[r2SCAN+rVV10] A15 Mo3Ga (Pm-3n): lattice parameter a = 4.927 angstrom [observed: a = 4.945 Å (A15)]
[LAK] cubic MnKF₃: volume per atom = 14.7 Å³ per atom [observed: volume 14.68 Å³/atom (240 K, diffraction)]
[LAK] Rh₂Lu Laves phase: net magnetic moment μ = 0.00 μB per atom
[SCAN] Mo₂S₃ (P2₁/m): lattice parameter a = 6.120 angstrom, b lattice parameter = 3.201 angstrom, unit-cell parameter c = 8.690 angstrom, beta = 102.64 °
[DFT-PBEsol] Mn15Si26 (I-42d): volume per atom = 11.6 Å³ per atom [observed: volume 12.18 Å³/atom (diffraction)]
[LAK] NaGe₃P₃ (Pmc2₁), based on the r2SCAN crystal structure: calculated band gap = 1.62 eV [observed: optical gap 2.06 eV (at an unstated temperature, by diffuse reflectance)]
[optB86b-vdW] Heusler Co2TiSn (Fm-3m): net magnetic moment μ = 0.50 μB per atom [observed: net moment 0.492 μB/atom (at 5 K, by SQUID magnetometry, on a polycrystal)]
[r2SCANh] rock-salt NaCl, based on the r2SCAN crystal structure: calculated minimum direct band gap = 6.68 eV [observed: band gap 8.5 eV (NaCl structure, approximate value)]